Q: What does r2SCAN+rVV10 give for ScSiS₃ in No. 162?
A: The bulk modulus B is 34 GPa.

Task: estimate the r²SCAN result for Fe₂Ca₅N₄ in No. 130 (temperature: 300) (remark: without scattering by spins).
Answer: average lattice thermal conductivity κL at 300 K without isotope scattering (Boltzmann transport equation, r2SCAN) 3.17 W m-1 K-1

Task: estimate the HSE result for lithium metavanadate in No. 161.
Answer: computed direct band gap 4.08 eV
Measurements on LiVO3 (C2/c) find a band gap of 3.1 eV (powder, 295 K, diffuse reflectance).

Q: What does r2SCAN+rVV10 give for the Mg₂LiSbP (100) surface in No. 8?
A: The surface energy γ is 0.62 J/m^2.

Task: estimate the r²SCAN result for Ti₂CO in No. 166.
Answer: net magnetic moment μ 0.00 μ_B/atom

Q: What does Boltzmann equation in the hybrid HSE06 give for In₃Cu₄DyO₈ in No. 166 (temperature: 300, grain: 50)?
A: The mode-averaged relative phonon linewidth ⟨Γ/ω⟩ (HSE06 + BTE, 300 K) is 1.40 % and the average lattice thermal conductivity at 300 K for a grain size of 50 nm (HSE06) is 6.2 W m-1 K-1.

Q: What does Boltzmann equation in PET-MAD, on a structure that the potential relaxed and DFT didn't give for AuCa₂P in No. 11 (temperature: 300)?
A: The relative coherence contribution to the lattice thermal conductivity at 300 K (BTE, machine-learned potential) is 7.34 %, the 4ph share of the total scattering rate of heat-carrying phonons at 300 K (phonon BTE with an ML potential) is 9.3 %, the Λ50 at 300 K (phonon BTE, MLIP) is 35.5 nm, the 300 K lattice thermal conductivity (LTC) along a from the Peierls–Boltzmann equation using a machine-learned potential is 2.27 W m-1 K-1, the lattice thermal conductivity along the b axis at 300 K from the Boltzmann transport equation with a machine-learning potential is 2.36 W m-1 K-1 and the c-axis phonon thermal conductivity κph at T = 300 K (Boltzmann transport equation, MLFF) is 2.13 W m-1 K-1.

Q: What does r2SCAN+U give for Mn₂₃SbO₄₈ in No. 65?
A: The rigidity modulus is 119 GPa and the modulus of elasticity is 307 GPa.

Task: estimate the r²SCAN result for the (21-31) surface of MoSi in P-6m2.
Answer: surface energy γ 2.46 J/m^2

Q: What does Boltzmann equation in r2SCAN+U give for trirutile VTa₂O₆ (temperature: 300) (remark: without scattering by spins)?
A: The isotropically averaged lattice contribution to the thermal conductivity at 300 K (DFT+U, r2SCAN functional) is 9.70 W m-1 K-1, the lattice thermal conductivity along the least conductive direction at 300 K (BTE, r2SCAN+U) is 8.93 W m-1 K-1 and the ratio of maximum to minimum directional lattice thermal conductivity at 300 K from the Boltzmann transport equation with r2SCAN+U is 1.13.

Q: What does r²SCAN give for VTiB₂ in No. 51?
A: The electrical resistivity due to phonon scattering at 300 K in the direction of highest conductivity, calculated with r²SCAN is 10.09 uOhm cm, the ratio of the largest to the smallest principal resistivity calculated with r2SCAN is 2.53, the r2SCAN electron-phonon resistivity at 77 K in the Ziman approximation is 0.61 uOhm cm, the r2SCAN phonon-limited TCR at 300 K is 0.493 % per K, the electron transport lifetime τtr at 300 K (Drude model, r2SCAN) is 16.6 fs and the plasma energy ħω_p (r2SCAN) is 4.26 eV.

Task: estimate the r²SCAN result for the (310) surface of Mg4SiN4 in Cmcm.
Answer: VBM depth below vacuum 3.29 eV

Task: estimate the r²SCAN result for the (10-11) surface of CoGa in R-3.
Answer: surface energy γ 1.74 J/m^2

Q: What does HSE give for BiAgO₂ in No. 39?
A: The computed direct band gap is 1.93 eV.

Task: estimate the r²SCAN result for Al2SnSi2O8 in C2/c.
Answer: density ρ 3.29 g/cm³, formation energy with respect to competing phases 47 meV/atom and energy of cohesion 6.11 eV per atom

Q: What does HSE give for CsZnP in I4/mmm?
A: The computed direct band gap is 1.58 eV, the computed fundamental gap including spin–orbit effects is 1.57 eV, the density ρ is 2.93 g/cm³ and the formation energy with respect to competing phases is 56 meV/atom.

Task: estimate the an NMR calculation (GIPAW in r2SCAN-L) result for Co₂Ba₃F₁₂ in No. 224 (element: F).
Answer: fluorine-19 nuclear magnetic shielding span 488 ppm

Task: estimate the r2SCAN0 result for CaCd2(O2)3 in Pbca.
Answer: net magnetic moment μ 0.00 μ_B/atom

Q: What does Boltzmann equation in r2SCAN+rVV10 give for Gd₂NaCsS₄ in No. 166 (temperature: 300)?
A: The r2SCAN Boltzmann-equation mean phonon linewidth relative to frequency at 300 K is 1.78 % and the off-diagonal share of the lattice thermal conductivity at 300 K from r2SCAN Boltzmann transport is 2.59 %.

Q: What does HSE give for IrSc₂LaTe₆ in No. 36?
A: The computed bandgap energy is 1.47 eV.

Q: What does r²SCAN give for V₂Ti₂Hf₂O₁₃ in No. 35?
A: The density ρ is 5.32 g/cm³, the formation energy with respect to competing phases is 69 meV/atom and the energy of cohesion is 6.71 eV per atom.

Task: estimate the HSE result for Cu₂Pb₅Se₆ in No. 99.
Answer: net magnetic moment μ 0.00 μ_B/atom

Q: What does r²SCAN give for SnIn₃Cu₂ in No. 160?
A: The density ρ is 7.74 g/cm³, the formation energy with respect to competing phases is 10 meV/atom, the energy of cohesion is 3.08 eV per atom and the Fermi-level density of states is 0.32 per eV per atom.

Q: What does r²SCAN give for Zn₃Pd₇ in No. 123 (spin-orbit: if heavy)?
A: The phonon-limited resistivity at 300 K along the most conductive direction (r2SCAN, with any spin-orbit correction) is 3.12 uOhm cm, the resistivity anisotropy ρ_max/ρ_min (r2SCAN, with any spin-orbit correction) is 1.52, the ρph(77 K) from Ziman's formula (r2SCAN, with any SOC correction) is 0.61 uOhm cm, the r2SCAN phonon-limited temperature coefficient of resistivity α at 300 K with any correction for spin-orbit coupling is 0.354 % per K, the Drude relaxation time at 300 K (r2SCAN, with any spin-orbit correction) is 37.1 fs and the unscreened free-carrier plasma energy (r2SCAN meta-GGA, any SOC correction included) is 6.12 eV.